Simulation summary

At the r²SCAN+rVV10 level, CeRhIn$_{5}$ (space group P4/mmm, tetragonal) shows a formation energy from the elements of -0.6 eV/atom.

At the SCAN level, AuIn$_{2}$ (space group Fm$\bar{3}$m, cubic) shows a single-crystal elastic constant C33 of 118 GPa, a single-crystal elastic constant C44 of 30.0 GPa and a single-crystal elastic constant C66 of 30.0 GPa.

At the PBE+D3 level, Ba2TiO4 (space group P21/c) shows an a-axis length of 6.143 Å, a b of 7.665 Å, a length of lattice vector c of 11.843 Å and a crystallographic angle β of 117.47 deg.

At the r²SCAN+D4 level, Ba$_{2}$SmInTe$_{5}$ (space group Cmc2$_{1}$, orthorhombic) shows an a-axis length of 4.579 Å, a b of 20.418 Å and a length of lattice vector c of 14.251 Å. As measured, Ba2SmInTe5 (Cmc21) has a = 4.535, b = 20.151, c = 14.086 Å (153 K, diffraction, on the paper's own axes).

At the HSEsol level, alpha-Nb$_{2}$C (space group Pnma, orthorhombic) shows a volume of 14 Å³/atom.

According to SCAN, Hg$_{2}$SO$_{4}$ (space group P2/c, monoclinic) has a volume of 17 Å³/atom. Experiment gives Hg2SO4 (P2/c) a volume of 16.61 Å³/atom (diffraction).

According to BLYP, Ag2Nb(S2)(P2S6) (space group Pnma) has a formation energy from the elements of -0.4 eV/atom.

According to G0W0 and the Bethe-Salpeter equation, for the lowest exciton, which may be dark or indirect, K$_{2}$S (space group Fm$\bar{3}$m, cubic) (on the r2SCAN+rVV10 structure) (remark: estimated for the indirect exciton, with the direct one at 3.86 eV) has a calculated optical band gap energy of 3.70 eV.

At the MS2 level, gamma-Si$_{3}$N$_{4}$ (space group Fd$\bar{3}$m, cubic) shows a P-wave velocity of 13.0 km s⁻¹, a shear wave velocity of 8.16 km s⁻¹ and a Debye temperature θ$_{D}$ of 1311 K. In the lab, Si3N4 (Fd-3m) shows a longitudinal speed of sound of 12.55 km/s (cubic spinel (gamma), ceramic, Brillouin scattering) and a transverse speed of sound of 7.84 km/s (cubic spinel (gamma), ceramic, Brillouin scattering). In the lab, Si3N4 (phase not stated) shows a Debye temperature of 1248 K.

According to AM05, CsGdHgSe$_{3}$ (space group Cmcm, orthorhombic) has a calculated electronic band gap of 1.3 eV. In experiments on it, the band gap is 2.54 eV (orthorhombic, single crystal, (010) face).

At the r²SCAN+rVV10 level, CdO (space group Fm$\bar{3}$m, cubic) shows a volume of 13 Å³/atom. When CdO (Fm-3m) is measured, the volume is 12.94 Å³/atom (diffraction).

At the r²SCAN, corrected for spin-orbit coupling level, tetragonal CsPb2Br5 (space group I4/mcm) shows a formation energy from the elements of -1.3 eV/atom.

At the PBE level, alpha-NaVO3 (space group C2/c) shows a volume of 15 Å³/atom. Measurements on NaVO3 (Cc) find a volume of 13.74 Å³/atom (diffraction).

At the PBE level, B2 NiGa (space group Pm$\bar{3}$m, cubic) shows an a-axis length of 2.921 Å. In the lab, it shows a = 2.879 Å (β, CsCl type).

At the r²SCAN-L level, GaCl3 (space group C2/m) shows a formation energy from the elements of -1.3 eV/atom. Experimentally, it has a formation enthalpy of -525 kJ/mol (298 K, thermochemical tables).

According to revPBE, NiWO$_{4}$ (space group P2/c, monoclinic) has a NAC-corrected ω$_{max}$ at Γ of 813 1/cm.

According to PBE, alpha-quartz GeO$_{2}$ has an a-axis length of 5.091 Å and a length of lattice vector c of 5.766 Å. As measured, GeO2 (P3121) has a = 4.972, c = 5.648 Å (quartz type).

According to HSE06+D3, MgCu2-type ZrZn$_{2}$ has a volume of 16 Å³/atom. In the lab, it shows a volume of 16.86 Å³/atom (diffraction).

At the PBE level, BaCuB2O5 (space group C2) (remark: of the electrons alone, at long wavelengths) shows an optical refractive index of 1.99 and a birefringence of 0.537.

According to optB86b-vdW, inverse spinel MgFe$_{2}$O$_{4}$ (space group Imma, orthorhombic) has a spin contribution to the Fe magnetic moment of 3.40 μB. In the lab, MgFe2O4 (spinel, Fd-3m) shows an ordered moment of 2.48 μB (for Fe, Fe3+ on octahedral B site, 14 mol% Mg on A sites, neutron diffraction).

At the HSE06 level, chalcopyrite CuGaS$_{2}$ (space group I$\bar{4}$2d, tetragonal) (on the r2SCAN structure) shows a calculated electronic band gap of 2.1 eV. Measurements on it find a band gap of 2.38 eV (chalcopyrite, 298 K).

According to HSE06, corrected for spin-orbit coupling, Ba$_{5}$Ta$_{4}$O$_{15}$ (space group P$\bar{3}$m1, trigonal) has a formation energy from the elements of -3.1 eV/atom.

According to B3LYP, hexagonal CeCo3B2 (space group P6/mmm) has a formation energy from the elements of -0.2 eV/atom.

At the RPBE level, potassium red bronze (KMo$_{3}$O$_{9}$) shows an a-axis length of 23.205 Å, a b of 7.677 Å, a length of lattice vector c of 6.378 Å and a crystallographic angle β of 87.30 deg.